First-principles data

HSE06 predicts that Sr4Li4AsPBi2 (P-6m2) has a calculated band gap of 1.43 eV.
PBEsol gives Cr3PtAu4 (P2/m) (+1.2% uniaxial strain along [100]) a calculated band gap of 0.00 eV.
MS-B86bl predicts that SiGe (P-4m2) has a calculated band gap of 0.60 eV. Measurements on Si0.5Ge0.5 (alloy, amorphous) find an optical gap of 1.43 eV (film, hydrogenated a-Si,Ge:H, about 50 at.% Ge, magnetron sputtered, Tauc plot).
ωB97X gives Ba2Sr2SnS5 (P1) a calculated band gap of 6.65 eV.
optB88-vdW gives Au7Ni2In2 (Immm) a calculated band gap of 0.00 eV.
HSE06@PBE gives MgZn2O3 (I-4m2) a calculated band gap of 3.24 eV. In the lab, MgZn2O3 (alloy, P63mc) shows a band gap of 3.99 eV (film, optical transmission).
optB88-vdW predicts that HfOS (P213) (+3% uniaxial strain along [001]) has a calculated band gap of 2.71 eV.
HSE06 gives K2NiPbO4 (P2/m) (spins alternating (010) planes) a calculated band gap of 2.45 eV.
PBEsol gives RuCo3Ni3 (R3m) (+1.5% biaxial strain in the (0001) plane) a calculated band gap of 0.00 eV.
r2SCAN+rVV10 predicts that CaNi2Sb2 (C2/m) has a calculated band gap of 0.00 eV.
r2SCAN gives IrGe (P213) a calculated band gap of 0.00 eV. In experiments on IrGe (B13, MnP type, Pnma), the band gap is 0 eV (a metal, no gap).
r2SCAN gives CuTiF6 (P-31c) a calculated band gap of 0.00 eV.